DFT results

| Formula | Space group | System | Theory | Volume [Å³ per atom] | measured |
|---|---|---|---|---|---|
| HfIr2Zn | Fm-3m | - | HISS | 15 | - |
| MgPt2In | I4/mmm | +3% biaxial strain in the (001) plane | SevenNet-l3i5 (machine-learned potential) | 17 | - |
| Ni4Zn3Al | I4/mmm | - | DFT-PBEsol | 12 | - |
| HfPdAgGa | F-43m | - | DFT (LDA) | 16 | - |
| Sn3Pb5 | P-43m | - | MS1 | 39 | - |
| TiSi2C3 | P3m1 | - | DFT (LDA) | 11 | - |
| In2Al2P3Sb | Cm | - | PET-OMat-S (machine-learned potential) | 26 | - |
| Cu3Ga2Al | P4/mmm | - | DFT (LDA) | 13 | - |
| BaInGe | P3m1 | - | PET-OMAD-S (machine-learned potential) | 31 | - |
| Zr3S2Se4 | P-3m1 | +2% biaxial strain in the (0001) plane | PET-MAD-S 1.6+D3(BJ) (machine-learned potential) | 25 | - |
| SrCaMg2 | C2/m | - | SevenNet-0 (machine-learned potential) | 34 | - |
| Cd5SSe3Te | R3m | at 4 GPa | PET-OMAD-S (machine-learned potential) | 27 | - |
| Y4HfRu | P4/mmm | - | DFT-r2SCAN | 27 | - |
| lithium orthovanadate | C2/m | - | HISS | 8 | Li3VO4 (Pmn21): volume 10.65 Å³/atom (diffraction) |
| Al4N3P | Cm | - | PET-OMAD-S (machine-learned potential) | 13 | - |
| Mg4S3Te | R3m | - | DFT (LDA) | 25 | - |
| Al5N2Sb3 | Imm2 | - | WC | 20 | - |
| RbZn2BO3Cl2 | R32 | - | DFT-PBEsol | 21 | - |
| Sc2InN3 | Immm | - | DFT-r2SCAN | 12 | - |
| Li2RhSb | F-43m | - | HSEsol | 14 | - |
| ScZn5 | F-43m | - | DFT (LDA) | 15 | - |
| MgHgTe2 | I-42d | - | AM05 | 35 | - |
| CdHg3Te4 | R3m | at 1 GPa | HISS | 34 | - |
| Zr5Sn | Cmmm | - | r2SCAN+SOC | 23 | - |